crystal  symmetry  case  theory  remark  highest optical phonon frequency at Γ [cm-1]  lab value
Cl₆GeRbSc  P312  -2.25% (10-10) biaxial strain  DFT (r2SCAN)  without LO-TO splitting  307  -
Ba2HfFeO6  Fm-3m  -  DFT (PBEsol)  doubtful; without LO-TO splitting  746  -
Heusler ZrPd2Al  Fm-3m  +3% biaxial strain in the (001) plane  DFT (r2SCAN)  without LO-TO splitting  268  -
B₂C₂Mg  Pnnm  -  DFT (r2SCAN)  without LO-TO splitting  1166  -
AlCZr₃  Pm-3m  cell parameters taken from Ti₃AlC  DFT (r2SCAN)  without LO-TO splitting  812  -
Pb2SSe  I41/amd  at 3 GPa  SevenNet-l3i5 (machine-learned potential)  without LO-TO splitting  178  -
Mg₂ScSn  P4/mmm  -  DFT (LDA)  without LO-TO splitting  277  -
Hg2Mg4SeTe5  P3m1  +1.6% uniaxial strain along [11-20]  DFT (r2SCAN)  without LO-TO splitting  298  -
Nb₁₀PbSn  C2/m  [100] axis strained by -2.25%, remaining dimensions unchanged  DFT (r2SCAN)  without LO-TO splitting  258  -
KN₃  R-3m  shear strain of +2.25% between the [1-100] and [11-20] directions  DFT (r2SCAN)  without LO-TO splitting  2146  unstrained KN3 (I4/mcm): highest zone-centre phonon = 2002 cm⁻¹ (infrared)
CMgO₃  P321  [0001] axis strained uniaxially by -1%  DFT (PBEsol)  without LO-TO splitting  1460  unstrained CMgO3 (R-3c): highest zone-centre phonon = 1446 cm⁻¹ (single crystal, Raman)
BeSe  P4/nmm  [100] axis strained uniaxially by -0.5%  DFT (LDA)  without LO-TO splitting  624  BeSe (F-43m): highest zone-centre phonon = 501 cm⁻¹ (film, Raman scattering)
Bi₂CdSi  I-42d  [100] axis strained uniaxially by +2%  DFT (PBEsol)  without LO-TO splitting  293  -
BaCa₃Ge₄Zn₄  C2/m  [001] axis strained uniaxially by -1.6%  DFT (PBEsol)  without LO-TO splitting  245  -
Pt₃SrZn₂  P6/mmm  -  DFT (PBEsol)  without LO-TO splitting  259  -
GaGeMg₂  R3m  -  PET-OMat-S (machine-learned potential)  without LO-TO splitting  231  -
NiSiSr  P4/nmm  -0.5% (001) biaxial strain  DFT (r2SCAN)  without LO-TO splitting  362  -
OSn₄  Pm-3m  -  hybrid DFT (HSE06)  without LO-TO splitting  92  -
Hg4ZnSe2Te3  R3m  -1% biaxial strain in the (11-20) plane  PET-OMat-S+D3(BJ) (machine-learned potential)  without LO-TO splitting  180  -
MnCoSe2  P-4m2  -  r²SCAN+rVV10  doubtful: it relaxed to a cell whose proportions differ from the given one's by over 8%; without LO-TO splitting  251  -
BaLaHf2O5  P4/mmm  -  MACE-MPA-0 (machine-learned potential)  without LO-TO splitting  525  -
BaCu4As2  Cmmm  +2.4% biaxial strain in the (100) plane, other dimensions held  DFT (r2SCAN)  without LO-TO splitting  246  -
Al₇N₃P₂Sb₂  R3m  -  DFT (r2SCAN)  without LO-TO splitting  789  -
Be₂Hg₂MgS₅  Imm2  -  DFT (r2SCAN)  without LO-TO splitting  563  -